First-principles data

1. Pd₂Si (space group P-62m): HSEsol θD 350 K; vs expt.: Debye temperature 337 K (calorimetric, low-temperature specific heat)
2. rock-salt RbBr (space group Fm-3m): HSEsol θD 141 K; vs expt.: Debye temperature 128.5 K (NaCl structure, from elastic constants)
3. V (space group Im-3m): HSE06+D3 θD 296 K; vs expt.: Debye temperature 380 K (low-temperature value)
4. fcc Ca: r2SCANh θD 242 K; vs expt.: Debye temperature 230 K (fcc, low-temperature value)
5. LuNi2B2C (space group I4/mmm): r2SCANh θD 467 K; vs expt.: Debye temperature 409 K (single crystal, 77 K, from elastic constants, from ultrasonic single-crystal elastic constants)
6. iron pyrite (FeS₂): B3LYP θD 677 K; vs expt.: Debye temperature 630 K (representative value)
7. cubic NiSe₂: B3LYP θD 331 K; vs expt.: Debye temperature 297 K (calorimetric, near 0 K, from T^3 law)
8. SmPd₂Al₃ (space group P6/mmm): HSEsol θD 398 K
9. B1 CdO: r2SCANh θD 370 K; vs expt.: Debye temperature 255 K (NaCl structure, diffraction, neutral-atom scattering factors, X-ray Debye-Waller factors)
10. thiospinel FeCr₂S₄: DFT-HSE06 θD 414 K; vs expt.: Debye temperature 250 K (cubic spinel, Moessbauer Debye temperature, Moessbauer spectroscopy)
11. rhombohedral Sb₂Te₃: HSEsol θD 183 K; vs expt.: Debye temperature 162 K
12. L21 Ni₂NbSn: HSE06+D3 θD 377 K; vs expt.: Debye temperature 208 K (calorimetric, low-temperature specific heat)
13. YNiC2 (space group Amm2): HSE06+D3 θD 643 K; vs expt.: YNiC2 (Cm): Debye temperature 620 K (polycrystal, calorimetric, relaxation calorimetry)
14. half-Heusler ZrCoSb: HSE06+D3 θD 438 K; vs expt.: Debye temperature 392 K (polycrystal, from elastic constants, from speeds of sound)
15. EuZn₂P₂ (space group P-3m1): PBE0 θD 356 K
16. trirutile NiTa₂O₆: PBE0 θD 505 K